Calculated properties

| Formula | Symmetry | Case | Functional | Remark | Result | experimental value |
|---|---|---|---|---|---|---|
| Y3TaO7 | Cmcm, orthorhombic | -3% biaxial strain in the (010) plane, other dimensions held | PBEsol | - | electron effective mass 1.16 mₑ | - |
| GaMnRh2 | P4/mmm, tetragonal | - | MVS | - | electronic density of states near the Fermi level (within about 0.2 eV) 0.481 states/eV per atom; spin polarisation in the vicinity of the Fermi level 45.41 %; maximum local spin moment 3.834 μB | - |
| Pd3Ga2 | P-3m1 | on the lattice of Au3Ga2 | r2SCAN | - | mean distance to the closest neighbouring atom 2.648 angstrom; average first-shell bond length around the Pd site 2.870 angstrom | - |
| MgAg2Mn2O6 | R-3, rhombohedral | - | r2SCAN | - | net magnetization 0.55 Bohr magnetons per atom | - |
| Ba2ScBiN6 | P4/mmm, tetragonal | +1.6% uniaxial strain along [110] | PBEsol | - | electronic density of states near the Fermi level (within about 0.2 eV) 1.039 states/eV per atom; energy relative to the unstrained structure 0.639 meV atom⁻¹; uniaxial stress (tension positive) 0.932 GPa | - |
| Sr2PtZn3Ga4 | P-4m2, tetragonal | - | r2SCAN | - | unit cell dimension a 4.342 angstrom; length of lattice vector c 10.63 angstrom; volumetric mass density 7.000 g/cm3; mean distance to the closest neighbouring atom 2.715 angstrom | - |
| AuSnBi | P-43m | - | r2SCAN | - | volume 27.2 Å^3/atom | - |
| Ru5Ir2Ni | R-3m, rhombohedral | - | MACE-MPA-0 (machine-learned potential) | - | elastic stiffness coefficient c44 47.23 GPa; Poisson's ratio (Voigt–Reuss–Hill average) 0.389; longitudinal sound speed in the polycrystalline material 5.465 km/s; v_t (polycrystal) 2.331 km/s; Debye temperature (elastic) 324.7 K | - |
| ScOs2 | Fd-3m, cubic | - | HSE06 | - | calculated band gap E_g 0.00 eV | ScOs2 (C14, P63/mmc): band gap = 0 eV (a metal, no gap) |
| Mg5Pt6Al | Immm, orthorhombic | - | MACE-MPA-0 (machine-learned potential) | - | shear modulus (VRH average) 55.28 GPa; Young's modulus (Voigt–Reuss–Hill average) 145.2 GPa; Poisson's ratio (Voigt–Reuss–Hill average) 0.313; longitudinal sound speed in the polycrystalline material 4.167 km/s; v_t (polycrystal) 2.173 km/s; Debye temperature (elastic) 289.7 K | - |
| Sc5Ni | C2/m, monoclinic | at 8 GPa | r2SCAN | - | longest center-to-vertex distance in the Sc coordination polyhedron 3.642 angstrom; ΔV/V_0 -10.25 % | - |
| Cs2GeClBr3 | Immm, orthorhombic | -3% biaxial strain in the (001) plane | PET-OMAD-S (machine-learned potential) | - | volume 34.4 Å^3/atom | - |
| wolframite-type NiMoO4 | - | - | LDA+U | - | calculated band gap E_g 1.57 eV | band gap = 1.7 eV (polycrystal, 295 K, optical reflectance edge) |
| CoCrH6 | R-3, rhombohedral | - | r2SCAN | - | absorption edge at α = 10 μm⁻¹ 1.324 eV; reflectance R at λ = 589 nm 37.46 %; n at 589 nm 3.414; absorption index k at 589 nm 1.534; n at 193 nm 1.833; absorption index k at 193 nm 1.877 | - |
| Cs2Rb2AuBr2Cl | P2/m, monoclinic | - | LDA | doubtful | electron effective mass 0.56 mₑ | - |
| MoPtGe | Pnma | - | HSE03+SOC | - | electronic density of states near the Fermi level (within about 0.4 eV) 0.525 states/eV per atom | - |